DFT results

Q: What does LDA give for 1T-HfS2 (remark: without LO-TO splitting)?
A: The highest zone-center phonon is 343 cm⁻¹.
Experiment gives it a highest zone-centre phonon of 337.4 cm⁻¹ (1T, single crystal, 300 K, Raman scattering).

Task: estimate the HSE06 result for tetragonal CoZr2 (No. 139).
Answer: bulk modulus 111 GPa
Experimentally, CoZr2 (tetragonal CuAl2-type, I4/mcm) has a bulk modulus of 100 GPa (303 K, high-pressure synchrotron XRD).

Q: What does r2SCAN give for tetragonal IrTaV2 (No. 131)?
A: The resistivity from phonons at 300 K (in the basal plane) is 23.37 μΩ cm, the resistivity from phonons at 300 K (along c) is 24.40 μΩ cm, the electron-phonon coupling constant λ is 0.282 and the electrons' mean free path at 300 K is 6.728 nm.

Q: What does PBEsol give for Rh2O3(II)-type In2O3 ((001) in-plane biaxial strain of +1.5%)?
A: The calculated band gap is 0.80 eV.
Experimentally, unstrained In2O3 (bixbyite, Ia-3) has a band gap of 2.93 eV.

Task: estimate the r2SCAN result for cubic AgIrHfSc (No. 216).
Answer: density 11.97 g/cm³, mean distance to the nearest neighbour 2.868 Å, lattice constant a 6.623 Å and mean distance from the Ag site to its 8 nearest neighbours 2.868 Å

Task: estimate the r2SCAN result for orthorhombic Ni5Sc (No. 65) (remark: without LO-TO splitting).
Answer: highest zone-center phonon 289 cm⁻¹

Task: estimate the r2SCAN result for rhombohedral Ga3RuMg2 (No. 166) ((0001) in-plane biaxial strain of -1%) (remark: without LO-TO splitting).
Answer: highest zone-center phonon 322 cm⁻¹

Q: What does PET-OMat-S+D3(BJ) (machine-learned potential) give for trigonal Al3PAs2 (No. 156)?
A: The elastic constant C44 is 36.22 GPa, the Poisson's ratio (Hill average) is 0.275, the Vickers hardness (empirical estimate) is 6.220 GPa, the longitudinal speed of sound in a polycrystal is 6.329 km/s, the transverse speed of sound in a polycrystal is 3.528 km/s and the elastic Debye temperature is 418.1 K.

Q: What does r²SCAN+D3(BJ) give for zinc-blende ZnSe (at 2 gigapascals)?
A: The mean electronic relative permittivity is 6.370, the long-wavelength refractive index (mean over directions) is 2.524 and the birefringence (extraordinary less ordinary index) is 0.000.
Experimentally, ZnSe (F-43m) at ambient pressure has an electronic permittivity of 5.75 (286 K) and a refractive index of 2.42 (infrared).

Task: estimate the vdW-DF-C09 result for rhombohedral HfSnO3 (No. 160).
Answer: electron effective mass 0.41 electron masses

Q: What does LDA give for trigonal Mn3MgSe3Te (No. 156) (remark: not the ground state)?
A: The density of states within about 0.2 eV of the Fermi level is 0.529 states/eV per atom, the spin polarisation near the Fermi level is -80.91 % and the largest spin moment on one atom is 4.189 μB.

Q: What does PET-OMAD-S (machine-learned potential) give for Cs2HgGeSe4 (I-42m)?
A: The bulk modulus is 20 GPa.

Task: estimate the PET-OMAD-S (machine-learned potential) result for TiNb2Ru2N5 (P3m1).
Answer: formation energy -0.54 eV per atom

Task: estimate the PBEsol result for rhombohedral BiSc2LiO6 (No. 146) (at 8 gigapascals).
Answer: volume 11.3 Å³ per atom

Q: What does rVV10 give for monoclinic As2Se3 (No. 12) ([100] axis strained uniaxially by -1.5%)?
A: The lowest optical phonon at the zone centre (negative if imaginary) is 45.29 cm⁻¹.

Task: estimate the LDA result for tetragonal SnZn2S4 (No. 82).
Answer: calculated smallest direct gap 1.465 eV

Task: estimate the r2SCAN result for orthorhombic CaSrBa2 (No. 65).
Answer: phonon-limited resistivity at 300 K 49.1 μΩ cm

Task: estimate the LDA result for Ca3SSe2 (P-3m1).
Answer: electron effective mass 0.40 electron masses

Task: estimate the PBEsol result for Sc6In2O (Fm-3m).
Answer: bulk modulus 83 GPa

Q: What does GFN1-xTB (tight binding) give for rhombohedral In3As2 (No. 166)?
A: The lowest optical phonon at the zone centre (negative if imaginary) is 114.6 cm⁻¹.

Q: What does r2SCAN give for InTe (Fm-3m) (+1.2% biaxial strain in the (111) plane)?
A: The density of states within about 0.2 eV of the Fermi level is 0.488 states/eV per atom, the mean Fermi velocity is 9.289 10⁵ m/s, the energy relative to the unstrained cell is 1.774 meV/atom and the mean in-plane stress, positive in tension is 0.745 GPa.

Q: What does HISS give for InGa4Sb5 (R3m)?
A: The calculated band gap is 0.69 eV.

Q: What does r2SCAN give for orthorhombic Zr2Mo3HfC2N4 (No. 38) (remark: doubtful: the cell and its end members may not have kept one structure)?
A: The energy of mixing from Hf2ZrCN2 and Mo2ZrCN2 in the I4/mmm structure is -10.67 meV/atom.

Q: What does r2SCAN give for L12 Pd3Fe (at 2.5 gigapascals)?
A: The density of states within about 0.2 eV of the Fermi level is 0.564 states/eV per atom, the mean Fermi velocity is 4.081 10⁵ m/s, the spin polarisation near the Fermi level is -44.61 % and the largest spin moment on one atom is 3.565 μB.
In experiments on Pd3Fe (Cu3Au type, Pm-3m) at ambient pressure, the ordered moment is 2.73 μB (for Fe, 300 K, neutron diffraction and magnetization).

Task: estimate the vdW-DF2 result for cubic Mg2GeO4 (No. 227) ([001] axis strained uniaxially by -3%) (remark: without LO-TO splitting).
Answer: highest zone-center phonon 691 cm⁻¹
Experimentally, unstrained Mg2GeO4 (Fd-3m) has a highest zone-centre phonon of 777 cm⁻¹ (powder, Raman).

Task: estimate the BEEF-vdW result for KTlTe2 (I4/mcm).
Answer: formation energy -0.53 eV per atom

Task: estimate the PBEsol result for tetragonal Al5P2As3 (No. 119).
Answer: lowest optical phonon at the zone centre (negative if imaginary) 74.43 cm⁻¹, mean electronic relative permittivity 9.009 and long-wavelength refractive index (mean over directions) 3.002

Q: What does r2SCAN give for trigonal AlGa5N2Sb4 (No. 156)?
A: The formation energy is 0.11 eV per atom.

Q: What does PBEsol give for rutile-type IrO2 ([100] axis strained uniaxially by -1%) (remark: without LO-TO splitting)?
A: The highest zone-center phonon is 753 cm⁻¹.
Experimentally, unstrained IrO2 (rutile, P42/mnm) has a highest zone-centre phonon of 752 cm⁻¹ (A1g, highest of Raman-active modes only, Raman scattering).

Q: What does SG4 give for orthorhombic CuK2Br (No. 63) (remark: without LO-TO splitting)?
A: The highest zone-center phonon is 242 cm⁻¹.

Q: What does PBEsol+D3(BJ) give for trigonal Bi2BaO6 (No. 162)?
A: The volume is 17.4 Å³ per atom.

Task: estimate the r2SCAN result for trigonal MgRbSbI6 (No. 149) (at 6 gigapascals).
Answer: volume 35.7 Å³ per atom